Simulation summary

Zr5N2 (space group C2/c), (111) surface by r2SCAN => work function 3.33 eV
tetragonal Zr₃Al (space group I4/mmm) by r2SCAN => volume 21.2 Å³ per atom [measured: Zr3Al (Pm-3m): volume 21.18 Å³/atom (diffraction)]
monoclinic CuMg₂InSe₄ (space group Cm) by r2SCAN => lattice thermal conductivity in its best direction at 300 K by the Boltzmann equation in r2SCAN 4.42 W/(m K)
CuAu-ordered CuInS₂ (space group P4̄m2) by r2SCAN => lattice thermal conductivity along a at 300 K by the Boltzmann equation in r2SCAN 9.98 W/(m K), lattice thermal conductivity along b at 300 K by the Boltzmann equation in r2SCAN 9.98 W/(m K), lattice thermal conductivity along c at 300 K by the Boltzmann equation in r2SCAN 8.53 W/(m K), free path beyond which half of the heat is carried at 300 K by the Boltzmann equation in r2SCAN 181.7 nm, mean lattice thermal conductivity with one isotope of each element at 300 K by the Boltzmann equation in r2SCAN 9.55 W/(m K), share of the heat-carrying phonons' scattering that is by four-phonon collisions at 300 K by the Boltzmann equation in r2SCAN 22.6 % [measured: CuInS2 (chalcopyrite, I-42d): thermal conductivity 0.037 W/(cm K), or 3.7 W/(m K)]